DFT results

Compound	Space group	Case	measured	Functional	r2SCAN-BTE phonon thermal conductivity at room temperature, maximised over all directions [W/mK]	Average lattice thermal conductivity κL at room temperature without isotope scattering (Boltzmann transport equation, r2SCAN) [W/mK]	4-phonon to total scattering rate ratio for heat-carrying modes (phonon BTE, r2SCAN, 300 K) [%]	Phonon mean free path at 50% cumulative lattice thermal conductivity at room temperature (BTE, r2SCAN) [nm]	Lattice thermal conductivity along the a axis at room temperature from the Boltzmann transport equation with r2SCAN [W/mK]	Lattice contribution to the thermal conductivity along b at room temperature (Boltzmann transport, r2SCAN meta-GGA) [W/mK]
β-yttrium pyrosilicate	C2/m, no. 12	temperature: 300	thermal conductivity 5.4 W/(m K) (295 K)	r2SCAN	11.30	8.84	13.6	37.8	11.29	6.38